DFT results

At the r2SCAN meta-GGA level, SeS [No. 152] shows a net magnetic moment μ of 0.00 Bohr magnetons per atom.
At the r2SCAN meta-GGA level, the (12-31) surface of VMo2 [No. 164] shows a surface energy of 3.23 J/m^2.
At the r2SCAN meta-GGA level, the (310) surface of Ti4O3N [No. 221] (remark: perhaps lowered by a distortion) shows a surface energy of 1.38 J/m^2.
At the PBEsol, with HSE06's band energies level, In2GaAlP4 [No. 121] (carriers: electrons) shows an acoustic-mode share of the resistance to electron transport, to the nearest 5 percent of 5 % and an electron density-of-states effective mass (HSE06) of 0.20 m0.
At the r²SCAN+U level, HoRhO3 [No. 11] shows an atomic volume of 12.3 Å³ per atom.
According to r²SCAN+U, B-Ta2O5 [No. 15] (no spin) has an atomic volume of 12.0 Å³ per atom. In experiments on Ta2O5 (Pmmm), the volume is 12.73 Å³/atom (diffraction).
At the r2SCAN meta-GGA level, Ti3SnC2 MAX phase [P63/mmc] shows a bulk elastic modulus of 170 GPa.
According to r²SCAN+rVV10 with the gap of HSE06, with independent particles, hexagonal GeSb4Te7 [P-3m1] has an Im(ñ) of the film at 193 nm of 1.33 and an optical constant n of the film at a wavelength of 193 nm of 1.23.
At the r²SCAN+rVV10 level, Ca2GeSe3 [No. 8] shows a calculated band gap of 2.23 eV.
At the DD-r²SCANH level, MnAlSi [No. 107] shows a difference between the lowest direct and fundamental band gaps (E_dir − E_g) in DD-r2SCANH of 0.27 eV.
According to r²SCAN+rVV10, Zr(SeO3)2 [No. 205] (window: 120 400) has a Raman scattering efficiency of the strongest peak in the 120–400 cm⁻¹ range of 11.9 10⁻⁹ per cm and steradian, a total Raman scattering efficiency in the 120–400 cm⁻¹ range (excluding LO modes) of 32.3 10⁻⁹ per cm and steradian, an integrated intensity of the strongest Raman peak between 120 and 400 cm⁻¹ relative to the whole spectrum of 2 % and a highest Γ-point phonon frequency without LO–TO splitting of 926 cm⁻¹.
According to r2SCAN meta-GGA, W4Fe5B6 [P4/mbm] has an atomic volume of 10.0 Å³ per atom.